1. VWCo2Si2 in Pmc21: r2SCAN+SOC density of states within about 0.4 eV of the Fermi level 0.604 states/eV per atom
2. GaAlO3 in Cm, neutral Al vacancy (6-fold site), 30-atom cell: DFT (PBE) net spin moment of the cell 2.999 μB, largest spin moment on one atom 0.490 μB
3. GeSi3 in P3m1, (11-20) surface, 9.6 Å film, hydrogen-capped: DFT (PBE) computed band gap 1.35 eV
4. 1T-titanium disulfide, bismuth-on-titanium substitution, under +1% of biaxial strain in the (0001) plane, 1 in 9: DFT (LDA) (remark: doubtful: it includes the strain energy of another functional's geometry) substitution energy 4.42 eV
5. SnGeSi2O8 in Cmmm, no. 65, neutral vacant oxygen site (next to 1 O, 2 Si and 1 Sn), 24-atom cell, from the pure elements: SevenNet-0+D3(BJ) (machine-learned potential) defect formation energy 3.87 eV
6. WMoS4 in Cm, sheet, 1 layer: HSE06@PBE computed smallest direct gap 2.440 eV [measured: bulk WMoS4 (alloy, P63/mmc): smallest direct gap 1.85 eV (photoluminescence)]
7. SrPd2BiP in I4mm, (110) surface, 6.6 Å film: DFT (r2SCAN) mean distance to the nearest neighbour 2.576 Å, distance between the film's outermost nuclei 5.695 Å, shortest distance between two atoms 2.267 Å
8. ordered W0.5Mo1.5N(100) slab in Imm2, no. 44, 8.4 Å film: DFT (PBE) work function 4.00 eV
9. Ti7CrCN3 in C2, no. 5: SCAN computed band gap 0.00 eV
10. Ga2Al3Sb5 in C2, (100) surface, 14.5 Å film: DFT (PBE) electron affinity 4.12 eV
11. Ni2GeSi in Pmn21: DFT (PBE) energy of formation -0.38 eV per atom
12. Fe3Ni2(100) slab in C2/m, no. 12, 17.0 Å film: DFT (PBEsol) work function 4.72 eV
13. Ba2ZrPbO6 in Fm-3m, no. 225, neutral lead-on-barium antisite, 40-atom cell, from the pure elements: DFT (PBE) (remark: doubtful: it includes the strain energy of another functional's geometry) defect formation energy 4.21 eV
14. Zn5S2Se2Te(100) slab in I-4m2, no. 119, 6.1 Å film: DFT (PBE) electron affinity 3.74 eV
15. K4Li2AsP in Amm2, neutral Li vacancy, under -3% of biaxial strain in the (001) plane (on the ordered crystal's own axes), 32-atom cell, from the pure elements: PET-OMat-S (machine-learned potential) defect formation energy 1.39 eV
16. zinc-blende boron phosphide(110) slab in F-43m, no. 216, 6.4 Å film: PET-OMAD-S+D3(BJ) (machine-learned potential) surface energy 2.68 J/m²
17. CuNbO3 in R-3c, no. 167, zirconium-on-niobium substitution, 1 in 8: PW91 computed widest gap near the Fermi level 0.595 eV, computed gap between filled and empty levels 0.000 eV [measured: undoped CuNbO3 (C2/m): band gap 2.0 eV]
18. Cs2Pb2I3ClBr2 in Fmmm, no. 69: PBE+D3 hole mass (harmonic mean over directions) 0.131 m_e, highest zone-centre vibration of the computed cell 179.2 cm⁻¹
19. Mn3AlC in Pm-3m, no. 221: DFT (PBE) computed band gap 0.00 eV
20. GST (Ge2Sb2Te5) in Cm, no. 8: DFT (PBE) volume 32.2 Å³ per atom
21. PtPdSi2 in Pmn21, (100) surface, 3.5 Å film: DFT (PBEsol) density of states within about 0.2 eV of the Fermi level 0.648 states/eV per atom
22. Cd3ZnTe3Se in Amm2, no. 38: Stillinger-Weber (force field) shear modulus (Hill average) 22.22 GPa, Young's modulus (Hill average) 57.63 GPa, highest zone-centre vibration of the computed cell 262.4 cm⁻¹, energy of mixing from Cd3ZnTe4 and Cd3ZnSe4 in the Amm2 structure -5.641 meV/atom, Poisson's ratio (Hill average) 0.297, longitudinal speed of sound in a polycrystal 3.639 km/s
23. Zn3SSeTe in P3m1, (11-20) surface, 6.1 Å film: PBE0@PBE ionization potential 6.62 eV
24. Cr2TaNbO8 in Imm2, no. 44: MACE-MPA-0 (machine-learned potential) shear modulus (Hill average) 85.95 GPa, Young's modulus (Hill average) 226.6 GPa, highest zone-centre vibration of the computed cell 798.8 cm⁻¹, energy of mixing from CrTaO4 and CrNbO4 in the I41md structure 0.236 meV/atom, Poisson's ratio (Hill average) 0.318, longitudinal speed of sound in a polycrystal 7.220 km/s [measured: Cr2TaNbO8 (alloy, P42/mnm): shear modulus 119 GPa (impulse excitation), Young's modulus 291 GPa (impulse excitation)]
25. silver chromium diselenide (AgCrSe2) in R3m, no. 160: DFT (PBE) lattice constant a 3.755 Å, lattice constant c 21.07 Å [measured: a = 3.682, c = 21.233 Å (hexagonal delafossite-type, polar R3m, 300 K, hexagonal setting, powder X-ray diffraction)]
26. Cu6Br2FI3 in P31m, no. 157: DFT (PBE) (remark: doubtful: it includes the strain energy of another functional's geometry) energy of mixing from Cu2BrI and Cu2FI in the P3m1 structure 9.747 meV/atom
27. ordered In0.8Ga0.2Sb in R3m, no. 160, neutral vacant antimony site (site 2 of 5), 30-atom cell: DFT (PBEsol) mean outward shift of the defect site's first shell of neighbours -0.544 Å, largest shift of a host atom 0.822 Å
28. TaNb2VO8 in C222: LAK density of states within about 0.4 eV of the Fermi level 0.275 states/eV per atom, spin polarisation near the Fermi level -39.63 %, largest spin moment on one atom 2.261 μB
29. ZrTaN2 in P-6m2, no. 187: DFT (PBE) density of states within about 0.4 eV of the Fermi level 0.358 states/eV per atom
30. niobium(V) oxide (Nb2O5) in Pmmn, no. 59, (010)-oriented surface, 6.4 Å film: DFT (PBEsol) surface energy 0.74 J/m²
31. La2YNbO7 in Ama2, no. 40: SevenNet-0+D3(BJ) (machine-learned potential) volume 14.3 Å³ per atom
32. calcium sulfate (CaSO4) in F-43m, no. 216, (110)-oriented surface, 9.0 Å film: PBE+D4 ionization potential 6.65 eV